Simulation summary

Al$_2$In$_2$As$_3$Sb (space group R3m, no. 160), +2% uniaxial strain along [1-100] by DFT (r2SCAN) → mean transverse normal strain -0.490 %
tantalum zirconium molybdenum phosphide (TaZrMo$_2$P$_4$) (space group Pmm2, no. 25) by r2SCAN+SOC → density of electronic states g(E) within roughly 0.2 eV on either side of the Fermi level 0.343 states/eV per atom
Cd4SSeTe2 (space group #160), +0.5% biaxial strain in the (0001) plane by Stillinger-Weber (force field) → lowest optical-branch frequency at the BZ center (negative for an imaginary mode) 41.78 cm⁻¹
ScGaAlN3 (space group I4mm), +1.6% uniaxial strain along [001] by PBE0 → computed smallest valence-to-conduction band gap at the same k-point 2.760 eV
cadmium phosphide (CdP$_2$) (space group I4$_1$22, no. 98) by DFT (r2SCAN) (remark: without LO-TO splitting) → highest-frequency Γ mode without LO–TO splitting 446 cm⁻¹; vs expt.: CdP2 (P43212): highest zone-centre phonon = 465.7 cm⁻¹ (single crystal, infrared reflectance)
Zn$_3$Cd$_2$Se$_3$Te$_2$ (space group R3m, no. 160), +1% biaxial strain in the (11-20) plane by DFT-PBEsol → computed energy gap 0.00 eV
Mg$_4$CdS$_4$Se (space group I-4m2, no. 119) by MS2 (remark: doubtful) → hole effective mass (harmonic mean over directions) 0.676 m_0
KHBr2 (space group I4/mcm) by DFT-PBEsol → volume 26.9 Å³/atom